| Compound | Symmetry | System | expt. | Method | Remark | Result |
|---|---|---|---|---|---|---|
| Bi2Mg2LiK | P4mm | - | - | r²SCAN | - | V/N 31.6 A^3/atom |
| Ga2Al2Te3S3 | Cm | - | - | HSE | - | calculated band gap 1.67 eV |
| Ga3InAsSb2P | Pm | - | - | PET-OMAD-S (machine-learned potential) | - | V/N 26.1 A^3/atom |
| Au2GeSSe2 | Cmc2_1 | - | - | r²SCAN | without LO-TO splitting | highest phonon wavenumber at q = 0 (without LO–TO splitting) 384 1/cm |
| CoTa2 | I4/mcm | -2% isotropic strain within the (001) plane | unstrained CoTa2 (I4/mcm): volume 15.49 Å³/atom (diffraction) | r²SCAN | - | V/N 14.9 A^3/atom |
| Sb4S3SeTe2 | R3m | - | - | r2SCAN+D3(BJ)-ATM | doubtful: the gap is so narrow that the bands may be inverted | CBM effective mass 0.57 m_e |
| Y2CaO4 | Cmcm | - | - | r2SCAN+D3(BJ) | - | ⟨ε∞⟩ 3.853; long-wavelength refractive index n∞ averaged over polarisation directions 1.963 |
| Zn6S5Te | Cm | uniaxial strain ∥ [010]: +1% | - | Stillinger-Weber (force field) | - | V/N 21.5 A^3/atom |